{"formula": "ordered W₀.₅Mo₀.₅N", "sg": "No. 164", "case": "+3.6% biaxial (0001) strain at constant perpendicular cell length", "xc": "SevenNet-l3i5 (machine-learned potential)", "strain energy [meV atom⁻¹]": 55.45, "average of the two in-plane principal stresses (tension taken as positive) [GPa]": 22.28}
{"formula": "As1 Co2 S2 Sb1", "sg": "No. 4", "case": "(001) in-plane biaxial strain of -0.8%", "xc": "GGA-PBE", "mh* (harmonic average over directions) [m0]": 0.529, "strain energy [meV atom⁻¹]": 2.065, "average of the two in-plane principal stresses (tension taken as positive) [GPa]": -2.566}
{"formula": "Al3 As2 P1", "sg": "No. 8", "xc": "mBJ", "mh* (harmonic average over directions) [m0]": 0.343}
{"formula": "As1 F6 Tl1", "sg": "No. 148", "xc": "GGA-PBE", "theoretical bandgap energy [eV]": 4.9}
{"formula": "In3PAs2", "sg": "Pmm2", "case": "+2% biaxial strain in the (001) plane", "xc": "GFN1-xTB (tight binding)", "atomic volume [Å^3/atom]": 28}
{"formula": "Sn2SSe", "sg": "P4/nmm", "xc": "GGA-PBEsol", "atomic volume [Å^3/atom]": 25}
{"formula": "In1 Sb1 Se3", "case": "2D sheet, with the lattice vectors of BiSbSe₃", "xc": "DFT-LDA", "average electron effective mass [m0]": 0.14}
{"formula": "N1 V1", "sg": "No. 194", "case": "(0001) in-plane biaxial strain of +0.5%", "xc": "RPBE", "density of electronic states g(E) within roughly 0.2 eV on either side of the Fermi level [states/eV per atom]": 0.385, "mean Fermi speed [10⁵ m/s]": 2.833}
{"formula": "C1 Nb1 Pb1 Sn1", "sg": "No. 156", "case": "with the lattice vectors of PbTiCSn", "xc": "GGA-PBE", "mean NN distance [angstrom]": 2.294, "mean first-shell distance ⟨R⟩ for the Nb site [angstrom]": 2.000}
{"formula": "Bi2 Cr1 O6 Sn1", "sg": "No. 146", "xc": "GGA-PBEsol", "mass per unit volume [g/cm³]": 8.693, "mean NN distance [angstrom]": 2.101, "cell length a [angstrom]": 5.728, "c-axis lattice parameter [angstrom]": 13.81, "mean distance between the chromium site and the 6 closest atoms [angstrom]": 2.019}
{"formula": "rock-salt ZrN", "case": "at p = 4 GPa", "xc": "CHGNet 0.3.0 (machine-learned potential)", "atomic volume [Å^3/atom]": 12, "lab value": "ZrN (Fm-3m) at ambient pressure: volume = 11.99 Å³/atom (diffraction)"}
{"formula": "Al1 Fe3", "sg": "No. 225", "xc": "DFT-LDA", "atomic volume [Å^3/atom]": 11}
{"formula": "Se2 Te2 V1 Zr1", "case": "2D sheet, strained +0.8% along both in-plane axes", "xc": "PW91", "remark": "doubtful", "electron work function [eV]": 4.9}
{"formula": "Fe2CoPd", "sg": "P-6m2", "xc": "GGA-PBEsol", "atomic volume [Å^3/atom]": 12}
{"formula": "Cl6 P1 Rb1 Zr2", "sg": "No. 123", "xc": "GGA-PBE", "theoretical bandgap energy [eV]": 0.0}
{"formula": "B3 Ga1 N2 P2", "sg": "No. 156", "case": "with the lattice vectors of AlB₃N₂P₂", "xc": "revTPSS", "remark": "doubtful: the gap is so narrow that the bands may be crossed or inverted", "theoretical bandgap energy [eV]": 0.1}
{"formula": "h-ScN", "xc": "GW (G0W0 from PBE)", "theoretical bandgap energy [eV]": 1.5, "lab value": "ScN (Fm-3m): band gap = 0.9 eV"}
{"formula": "Hg2 S3 Se1 Zn2", "sg": "No. 156", "xc": "GGA-PBE", "atomic volume [Å^3/atom]": 24}
{"formula": "Te1 Zn1", "xc": "PET-OMat-S (machine-learned potential)", "atomic volume [Å^3/atom]": 30, "lab value": "volume = 28.22 Å³/atom (diffraction)"}
{"formula": "Ag1 Al1 S1 Te1", "sg": "No. 25", "xc": "GGA-PBEsol", "remark": "without LO-TO splitting", "highest phonon wavenumber at q = 0 (without LO–TO splitting) [cm-1]": 331}
{"formula": "Al1 Ga1 In2 Se6", "sg": "No. 1", "case": "with the lattice vectors of In₂AlGaS₆", "xc": "PBE0@PBE", "theoretical bandgap energy [eV]": 2.2}
{"formula": "Mg1 S1", "sg": "No. 186", "case": "(11-20) in-plane biaxial strain of -2.25%", "xc": "r2SCAN+D3(BJ)-ATM", "atomic volume [Å^3/atom]": 22, "lab value": "unstrained Mg1 S1 (Fm-3m): volume = 17.61 Å³/atom (diffraction)"}
{"formula": "wurtzite CdSe", "case": "(0001) in-plane biaxial strain of +1.2%", "xc": "GGA-PBE", "average electron effective mass [m0]": 0.05, "lab value": "unstrained CdSe (P63mc): electron mass = 0.13 m_e (mean value)"}
{"formula": "ZnSiN2", "sg": "P3m1", "case": "+2.25% biaxial strain in the (0001) plane", "xc": "GGA-PBE", "atomic volume [Å^3/atom]": 11}
{"formula": "Ga3Al2Sb5", "sg": "R3m", "case": "-1.5% uniaxial strain along [1-100]", "xc": "GGA-PBEsol", "remark": "doubtful: the gap is so narrow that the bands may be inverted", "average electron effective mass [m0]": 0.03}
{"formula": "Ge1 Si1 Ti1 Zr1", "sg": "No. 47", "case": "+2% [001] uniaxial strain", "xc": "r²SCAN", "longest Ti bond length in the first coordination shell [angstrom]": 3.078}
{"formula": "Bi3 Sb1 Te6", "case": "2D sheet", "xc": "GGA-PBE", "theoretical minimum direct band gap [eV]": 1.158}
{"formula": "ordered In₀.₅Ga₀.₅O", "case": "2D sheet", "xc": "GGA-PBE", "remark": "doubtful", "electron affinity [eV]": 6.6}
{"formula": "Mo2 N6 V1 Zr3", "sg": "No. 156", "xc": "GGA-PBE", "magnetization M [μ_B/atom]": 0.0}
{"formula": "Sc2InAl3Mg3O12", "sg": "Cm", "case": "+1% biaxial strain in the (001) plane", "xc": "r²SCAN", "remark": "doubtful", "mh* (harmonic average over directions) [m0]": 2.374}
{"formula": "ordered ZnS₀.₈₇₅Se₀.₁₂₅", "sg": "No. 156", "case": "+1% [0001] uniaxial strain", "xc": "PBE0@PBE", "theoretical minimum direct band gap [eV]": 3.578}
{"formula": "N3 Nb2 Ti1", "sg": "No. 123", "case": "strained +2.25% in shear between [110] and [001]", "xc": "PET-OMAD-S (machine-learned potential)", "strain energy [meV atom⁻¹]": 1.786, "stress in shear [GPa]": 2.403}